BiAsS3 in Pnma, (010) surface, 7.5 Å film; HISS; calculated Eg^dir: 2.158 eV
(100)-oriented BiCuSF2 surface in Cmcm, 5.8 Å film; HSEsol; calculated Eg^dir: 3.381 eV
ordered SnS1.5Se0.5 in Cm; HSE06@PBE; calculated Eg^dir: 1.991 eV
M-YTaO4 in C2/c, (110) surface, 9.5 Å film; LDA; calculated Eg^dir: 3.880 eV [experiment: bulk YTaO4 (C2/c): optical gap = 5.0 eV (single crystal, absorption edge from Tauc plots of polarized transmittance)]
(11-20)-oriented ordered Mg0.2Cd0.8S0.6Se0.4 surface in R3m, 4.2 Å film; HSE06; calculated Eg^dir: 3.145 eV
InGaSe3 in P21/m, sheet, 1 layer; HSE06+D3(BJ); calculated Eg^dir: 1.942 eV
corundum-type diindium trioxide in R-3c; HISS; calculated Eg^dir: 3.782 eV [experiment: In2O3 (bixbyite, Ia-3): band gap = 2.9 eV (direct)]
CaZn2P2 in P-3m1, (10-11) surface, 9.2 Å film; PBEsol; calculated Eg^dir: 0.942 eV